crystal & space group & system & experimental value & functional & remark & result \\
\hline
L21 AlCu$_2$Ti & - & substitutional Fe on the Ti site ($\mathrm{Fe_{Ti}}$), 1/8 substitution & - & DFT (LDA) & - & DOS near E$_F$ (about ±0.4 eV) 0.493 states/eV per atom; spin polarisation near the Fermi level -7.15 %; net spin magnetization integrated over the cell 4.136 μ_B; maximum atom-resolved spin moment 2.806 μ_B \\
tetragonal AuIr$_2$Ta$_2$ & No. 127 & - & - & DFT-PBEsol & - & elastic stiffness coefficient c$_{33}$ 410.4 GPa; elastic stiffness coefficient c$_{44}$ 95.32 GPa; ν (Hill average) 0.371 \\
tetragonal GaPdRuZr & No. 119 & - & - & DFT-PBEsol & - & bulk modulus B$_0$ 190 GPa \\
trigonal RhNaS$_2$(10-10) surface & No. 164 & film thickness 9.3 Å & - & WC & - & electron affinity 4.60 eV \\
trigonal Ni$_5$Pd(10-10) surface & No. 164 & film thickness 6.6 Å & - & DFT-HSE06 & doubtful: the cells may be in different spin or electronic states, so their differences needn't come from the stated change & DOS near E$_F$ (about ±0.2 eV) 0.258 states/eV per atom; spin polarisation near the Fermi level -21.05 %; maximum atom-resolved spin moment 1.061 μ_B \\
tetragonal Cr$_5$V$_4$ & No. 139 & - & - & DFT-PBEsol & - & elastic stiffness coefficient c$_{33}$ 446.9 GPa; elastic stiffness coefficient c$_{44}$ 57.04 GPa; ν (Hill average) 0.348; speed of sound (longitudinal, polycrystalline) 6.973 km s⁻¹; aggregate shear-wave velocity V$_S$ 3.370 km s⁻¹; θ$_D$^el 494.8 K \\
monoclinic AuPd$_5$(010) surface & No. 12 & film thickness 12.4 Å & - & HSE12s & - & electron work function 4.69 eV \\
cubic Al$_2$Nb$_3$C & No. 213 & substitutional Ca on the Nb site ($\mathrm{Ca_{Nb}}$), 1/12 substitution & - & AM05 & doubtful: it includes the strain energy of another functional's geometry & substitutional energy 2.75 eV \\
CaAg2C2O6 & R-3 & Na substituting for Ag, 1 in 8 & - & DFT-HSE06 & - & theoretical largest spacing between adjacent energy levels near the Fermi level 3.467 eV; theoretical energy gap between occupied and unoccupied states 3.467 eV \\
cubic CrNaCs$_2$F$_6$ & No. 225 & neutral Cr vacancy ($\mathrm{V_{Cr}}$), 40 atoms per supercell, pure elements as reference & - & DFT-r2SCAN & doubtful: the run may have ended in a false, metastable or unconverged electronic or spin state & formation energy 12.53 eV \\
IrSnS4 & C2/m & sheet, 1 layer & - & rVV10 & - & DOS near E$_F$ (about ±0.2 eV) 0.937 states/eV per atom \\
tetragonal ZrSc$_4$ & No. 87 & - & - & PET-OMAD-S (machine-learned potential) & - & elastic stiffness coefficient c$_{44}$ 37.63 GPa; ν (Hill average) 0.296; speed of sound (longitudinal, polycrystalline) 4.910 km s⁻¹; aggregate shear-wave velocity V$_S$ 2.644 km s⁻¹; θ$_D$^el 308.8 K \\
6H-SiC & P63mc & Ge substituting for C (site 3 of 3), 1 in 24 & undoped SiC (6H, P63mc): band gap = 3.0 eV (300 K, indirect) & DFT-HSE06 & - & theoretical largest spacing between adjacent energy levels near the Fermi level 1.061 eV; theoretical energy gap between occupied and unoccupied states 1.061 eV \\
orthorhombic LaGaO3 & Pnma & - & volume = 11.74 Å³/atom (diffraction) & DFT-HSE06 & - & atomic volume 11.8 Å^3/atom \\
tetragonal Au$_2$Sr$_4$N(100) surface & No. 139 & film thickness 5.1 Å & - & rev-vdW-DF2 & - & electron work function 2.56 eV \\
β1-Cu3Al & Fm-3m & Si substituting for Al, 1 in 8 & - & PET-OMAD-S (machine-learned potential) & - & substitutional energy 0.29 eV \\
2H-AlCuO$_2$ & - & substitutional Ru on the Al site ($\mathrm{Ru_{Al}}$), doped with 5.56% ruthenium & - & DFT-r2SCAN & - & a-axis lattice constant 2.861 Å; c 11.30 Å; average bond length at the dopant site (6 nearest neighbors) 2.041 Å; per-atom volume change ΔV/V$_0$ 1.139 % \\
monoclinic InKGe$_2$O$_6$(001) surface & No. 15 & film thickness 5.4 Å & - & DFT-r2SCAN & - & valence band maximum below the vacuum level 6.21 eV \\
rhombohedral PtNiSr$_3$O$_6$ & No. 167 & neutral Pt interstitial ($\mathrm{Pt_{i}}$), simulation box of 44 atoms & - & DFT-HSE06 & - & theoretical largest spacing between adjacent energy levels near the Fermi level 2.545 eV; theoretical energy gap between occupied and unoccupied states 2.545 eV; net spin magnetization integrated over the cell 8 μ_B; maximum atom-resolved spin moment 1.729 μ_B \\
monoclinic AgBO$_2$ & No. 12 & neutral O vacancy ($\mathrm{V_{O}}$) (site 1 of 2), 32 atoms per supercell, pure elements as reference & - & optB86b-vdW & doubtful: it includes the strain energy of another functional's geometry & formation energy 4.95 eV \\
rhombohedral VNb$_4$ZrN$_6$ & No. 146 & neutral Nb on the Zr site ($\mathrm{Nb_{Zr}}$), simulation box of 48 atoms & - & PBEsol+DMFT & - & long-time d-shell moment in the paramagnet (maximum over sites) 0.369 μ_B; highest instantaneous on-site magnetic moment of the d electrons 1.720 μ_B \\
tetragonal Al$_4$Zn$_3$Sr$_2$Si & No. 115 & neutral Al vacancy ($\mathrm{V_{Al}}$) (site 1 of 3), simulation box of 30 atoms & - & DFT-r2SCAN & - & mean outward relaxation of the nearest neighbours around the defect -0.047 Å; largest displacement magnitude among host-lattice atoms 0.103 Å \\
HfCrPt6 & P4/mmm & Y substituting for Hf, 1 in 4 & - & DFT-HSE06 & - & DOS near E$_F$ (about ±0.4 eV) 0.542 states/eV per atom; spin polarisation near the Fermi level 10.37 %; net spin magnetization integrated over the cell 14.4 μ_B; maximum atom-resolved spin moment 3.522 μ_B \\
YB2C2 & I4/mcm & (101) surface, 8.5 Å film & - & DFT-r2SCAN & - & electron work function 3.14 eV \\